Calculated properties

monoclinic Ge$_{5}$SSe$_{2}$Te$_{2}$ (Cm, #8) by HSE12s -> atomic volume 24.7 A^3/atom
hexagonal Zr$_{3}$PdAl$_{3}$Ge$_{2}$ (P$\bar{6}$2m, #189) by PET-OMat-S (machine-learned potential) -> atomic volume 17.7 A^3/atom
CsRbTe (F-43m) by PET-OMAD-S (machine-learned potential) -> atomic volume 53.4 A^3/atom
cubic AuLi$_{2}$Zn (F$\bar{4}$3m, #216) by DFT (r2SCAN) -> atomic volume 14.6 A^3/atom
vacancy-ordered double perovskite Rb$_{2}$SnCl$_{6}$, under uniaxial strain of +2% in the [001] direction by r²SCAN+D3(BJ) -> atomic volume 28.4 A^3/atom [experimental value: unstrained Rb2SnCl6 (Fm-3m): volume = 28.94 Å³/atom (diffraction)]
Zr2PdAl3 (R-3m) by HSE12s -> atomic volume 17.3 A^3/atom
orthorhombic Ca$_{3}$SiS (Imma, #74) by MACE-MPA-0 (machine-learned potential) -> atomic volume 28.4 A^3/atom
tetragonal Zr$_{2}$PdSb$_{3}$ (P$\bar{4}$m2, #115) by PET-MAD-S 1.6 (machine-learned potential) -> atomic volume 22.6 A^3/atom
MgHgGe2As4 (I-4), -2.4% uniaxial strain along [001] by PET-OMAD-S (machine-learned potential) -> atomic volume 24.6 A^3/atom
KLaF4 (P4/mmm) by PET-MAD-S 1.6 (machine-learned potential) -> atomic volume 17.1 A^3/atom
MnGa4 (Pnnm) by hybrid DFT (HSE06) (remark: not the ground state; doubtful) -> atomic volume 19.2 A^3/atom
Ca3Ag2Zn (Cmmm) by PET-MAD-S 1.6 (machine-learned potential) -> atomic volume 24.7 A^3/atom
orthorhombic LuTaN$_{2}$O (Ima2, #46) by DFT (PBEsol) -> atomic volume 12.0 A^3/atom
rhombohedral SrTe (R3m, #160) by hybrid DFT (HSE06) -> atomic volume 37.9 A^3/atom
Cr3N2 (R-3m) by MS0 -> atomic volume 8.7 A^3/atom
tetragonal Mg$_{9}$InAl$_{2}$ (P4/mmm, #123) by SG4 -> atomic volume 21.1 A^3/atom
TiTaNbC3 (Imm2) by DFT (r2SCAN) -> atomic volume 10.9 A^3/atom
tetragonal HfV$_{5}$Sn$_{2}$ (P$\bar{4}$m2, #115) by PET-OMat-S (machine-learned potential) -> atomic volume 16.4 A^3/atom
triclinic FeN$_{4}$ (P$\bar{1}$, #2) by DFT (PBEsol) -> atomic volume 7.2 A^3/atom
rhombohedral LaZnAuAg (R3m, #160) by HSE03 -> atomic volume 22.7 A^3/atom
tetragonal InGa$_{2}$P$_{2}$As (I$\bar{4}$m2, #119), (001) plane strained biaxially by +3.6% by BEEF-vdW -> atomic volume 24.8 A^3/atom
Ag4AuSn (C2) by DFT (PBEsol) -> atomic volume 17.6 A^3/atom
CrTiWN3 (P3m1) by optB88-vdW -> atomic volume 9.5 A^3/atom
monoclinic Ga$_{4}$SiO$_{8}$ (C2/m, #12), (001) plane strained biaxially by +3% by DFT (r2SCAN) -> atomic volume 10.9 A^3/atom
tetradymite-type Bi$_{2}$Te$_{2}$Se, under uniaxial strain of -1.5% in the [1$\bar{1}$00] direction by PET-OMat-S+D3(BJ) (machine-learned potential) -> atomic volume 31.5 A^3/atom
cubic CaTiZnGa (F$\bar{4}$3m, #216) by DFT (LDA) (remark: doubtful) -> atomic volume 17.8 A^3/atom
PoSe2 (C2/m) by DFT (LDA) (remark: doubtful: it relaxed to a cell whose proportions differ from the given one's by over 8%) -> atomic volume 27.0 A^3/atom
tetragonal Ir$_{5}$GaAl$_{4}$ (P4/mmm, #123) by BEEF-vdW -> atomic volume 13.9 A^3/atom
BaMgO2 (P4/mmm) by hybrid DFT (HSE06) -> atomic volume 16.5 A^3/atom
trigonal TaWS$_{3}$Se (P3m1, #156) by r²SCAN+D3(BJ) -> atomic volume 19.3 A^3/atom
rhombohedral perovskite KNbO$_{3}$ by DFT (PBEsol) -> atomic volume 12.8 A^3/atom [experimental value: KNbO3 (P4mm): volume = 12.98 Å³/atom (diffraction)]
monoclinic Sn$_{2}$HgO$_{2}$Cl$_{2}$ (C2/m, #12) by DFT (LDA) (remark: doubtful: it relaxed to a cell whose proportions differ from the given one's by over 8%) -> atomic volume 19.6 A^3/atom